First-principles data

Within r2SCAN+U, Rb2CrO3 (Cmcm) is found to have a volume of 19.9 Å³/atom.
Within DFT (r2SCAN), Ag2V3SeS6 (P-62m) is found to have a volume of 17.2 Å³/atom.
Measurements on Sr3V2O8 (R-3m) find a volume of 14.10 Å³/atom (diffraction). palmierite-type Sr3V2O8 was studied in r2SCAN+U, where its volume equals 14.1 Å³/atom.
Within r2SCANh, CsMg6Se6Br (Imm2) is found to have a volume of 28.4 Å³/atom.
Lu2Fe3Co (R-3m) was studied in DFT (r2SCAN), where its volume equals 15.4 Å³/atom.
Tl2Cu2TiS4 (P42/mcm) was studied in DFT (r2SCAN), where its volume equals 22.2 Å³/atom.
CoFe5O8 (P2221) was studied in r2SCAN+U, where its volume equals 10.7 Å³/atom.
Gd2MgTe4 (P-3m1) was studied in DFT (r2SCAN), where its volume equals 36.0 Å³/atom.
ZnIn2SnN4 (Pm) was studied in DFT (r2SCAN), where its volume equals 14.6 Å³/atom.
Within r2SCAN+U, LiCrF6 (R-3) is found to have a volume of 11.6 Å³/atom.
Within r2SCAN+rVV10, HfTi2N3I3 (Pmmn) is found to have a volume of 21.9 Å³/atom.
Zr3FeB5 (Amm2) was studied in DFT (PBE), where its volume equals 11.2 Å³/atom.
EuWO4Cl (C2/m) was studied in DFT (r2SCAN), where its volume equals 18.4 Å³/atom.
ScFeGe (P-62m) was studied in DFT (PBE), where its volume equals 16.1 Å³/atom.
K2Ti2Sb2O (I4/mmm) was studied in DFT (r2SCAN), where its volume equals 24.1 Å³/atom.
Ho3IO8 (R-3m) was studied in DFT (PBE), where its volume equals 13.1 Å³/atom.
KSr3GeCl3 (I4mm) was studied in HSEsol, where its volume equals 30.4 Å³/atom.
Within r2SCAN+rVV10, ScInSe3 (R3m) is found to have a volume of 26.4 Å³/atom.
CsFePO4 (Pnma) was studied in r2SCAN+rVV10, where its volume equals 16.8 Å³/atom.
Experimentally, KClO4 (Pnma) has a volume of 14.80 Å³/atom (120 K, diffraction). KClO4 (I41/a) was studied in rev-vdW-DF2, where its volume equals 15.0 Å³/atom.
CsNiRhTe2 (I-4m2) was studied in DFT (PBE), where its volume equals 28.2 Å³/atom.
Within r2SCAN+U+rVV10, ScVO3 (P63mc) is found to have a volume of 11.2 Å³/atom.
Within r2SCAN+U, ZnFe3O4 (P42/mmc) is found to have a volume of 12.1 Å³/atom.
Within r2SCAN+rVV10, CsBiP2S6 (P-1) is found to have a volume of 26.9 Å³/atom.
Na2PdS2 (Cmc21) was studied in optB86b-vdW, where its volume equals 19.9 Å³/atom.
When Cs2O (R-3m) is measured, the volume is 33.10 Å³/atom (diffraction). Within DFT (PBE), Cs2O (Pn-3m) is found to have a volume of 45.8 Å³/atom.
Within DFT (r2SCAN), AgSH (Aem2) is found to have a volume of 19.2 Å³/atom.
Within DFT (PBE), Cs3SbF6 (Fm-3m) is found to have a volume of 26.1 Å³/atom.
As measured, Cs2CdI4 (P21/m) has a volume of 48.66 Å³/atom (295 K, diffraction). Within r2SCAN+rVV10, Cs2CdI4 (C2221) is found to have a volume of 48.2 Å³/atom.
Measurements on SrCo3(P2O7)2 (P21/c) find a volume of 11.52 Å³/atom (293 K, diffraction). Within r2SCAN+U, SrCo3(P2O7)2 (P21/c) is found to have a volume of 11.6 Å³/atom.
Experiment gives NaAlSi2O6 (C2/c) a volume of 10.05 Å³/atom (268 K, diffraction). Within DFT (PBE), jadeite (NaAlSi2O6) is found to have a volume of 10.4 Å³/atom.
As measured, LuCuS2 (Pnma) has a volume of 20.06 Å³/atom (diffraction). LuCuS2 (P21/c) was studied in DFT (r2SCAN), where its volume equals 17.8 Å³/atom.